crystal  space group  system  theory  remark  atomic volume [Å³/atom]  experiment
ZrCoZn  Cmcm, no. 63  -  LDA  -  14.5  -
ZnSe  P63/mmc, no. 194  -  PBEsol  -  18.5  ZnSe (F-43m): volume = 22.55 Å³/atom (diffraction)
Au2TiF6  P-31m  -  HSE06  doubtful: it relaxed to a cell whose proportions differ from the given one's by over 8%  15.1  -
Sc2TiZnC  P4/mmm  -  PBEsol  -  16.3  -
SrMgCdN2  I4mm, no. 107  -  PBEsol  -  17.0  -
Au4Ag  I4/mmm  -  HSE06  -  17.6  -
HfSnO4  Cmmm, no. 65  external pressure of 9 GPa  PET-MAD-S 1.6 (machine-learned potential)  -  11.9  -
ordered Zn0.5Cd0.5Sb2  Pc, no. 7  -  PBEsol  -  32.7  -
NbCo2Cu  Immm, no. 71  -  PBEsol  -  12.0  -
Ba2LaNbO6  I4/m, no. 87  -  MACE-MPA-0 (machine-learned potential)  -  16.7  Ba2LaNbO6 (C2/m): volume = 15.61 Å³/atom (300 K, diffraction)
La3Bi6SbAs2  C2/m, no. 12  +0.5% equibiaxial strain in (010)  HSE06  -  29.0  -
Ti3RuAl2  P4/mmm, no. 123  -  PBEsol  -  15.2  -
Fr2NaGaF6  Fm-3m, no. 225  -  PBEsol  -  17.0  -
La2Si2Te  R-3m, no. 166  -  PET-OMat-S (machine-learned potential)  -  26.4  -
InB5P4As2  P3m1, no. 156  -  GFN1-xTB (tight binding)  -  13.8  -
cotunnite-type SrH2  Pnma, no. 62  -  PET-OMAD-S (machine-learned potential)  -  14.2  volume = 14.93 Å³/atom (293 K, diffraction)